Computed values

L12-ordered CuAu3 was studied in PBEsol, where its lattice constant a equals 3.973 angstrom, its theoretical density equals 17.32 g cm⁻³, its average nearest-neighbor distance equals 2.810 angstrom and its min. internuclear distance equals 2.810 angstrom. When it is measured, a = 3.965 Å (diffraction).
Within PBEsol, the Ge_P defect in InAlPAs (space group R3m) (biaxially strained by +3% in the ordered crystal's own (0001) plane, 1 out of 7) is found to have a lattice constant a of 4.195 angstrom, a unit-cell parameter c of 19.82 angstrom, a ⟨d_NN⟩ (dopant site, 4-fold coordination) of 2.556 angstrom and a volume change per atom of 0.433 %.
Within PBEsol, the P_As defect in Al2AsSb (space group P3m1) (1 out of 9) is found to have a lattice constant a of 4.170 angstrom, a unit-cell parameter c of 6.870 angstrom, a ⟨d_NN⟩ (dopant site, 4-fold coordination) of 2.437 angstrom and a volume change per atom of -0.625 %.
B substituting for Si (4-fold site) in Si2CGe (space group P3m1) (1 in 18) was studied in PBEsol, where its lattice constant a equals 3.387 angstrom, its unit-cell parameter c equals 5.919 angstrom, its average distance from the dopant atom to the nearest neighboring atom equals 1.661 angstrom and its volume change per atom equals -2.527 %.
Within PBE, Al substituting for Zn (site 1 of 3) in Cd2Zn3O5 (space group R3m) (1 in 9) is found to have a lattice constant a of 3.365 angstrom, a unit-cell parameter c of 42.64 angstrom, a ⟨d_NN⟩ (dopant site, 4-fold coordination) of 1.833 angstrom and a volume change per atom of -0.782 %.
Within LDA, MgCdZn4O6 (space group P3m1) is found to have a lattice constant a of 3.235 angstrom and a unit-cell parameter c of 15.90 angstrom.
The Ga_Ge defect in CdGeO3 (space group R-3c) (1 out of 8) was studied in r2SCAN, where its lattice constant a equals 5.289 angstrom, its unit-cell parameter c equals 12.97 angstrom, its ⟨d_NN⟩ (dopant site, 6-fold coordination) equals 1.984 angstrom and its volume change per atom equals 0.910 %.
Within r2SCAN, rock-salt NbC (space group Fm-3m) is found to have a lattice constant a of 4.482 angstrom, a theoretical density of 7.742 g cm⁻³, an average nearest-neighbor distance of 2.241 angstrom and an average distance from Nb to its 6 nearest neighbors of 2.241 angstrom. In the lab, NbC (Fm-3m) shows a = 4.47 Å (fcc, 298 K) and a density of 7.85 g/cm³ (NaCl type, X-ray density).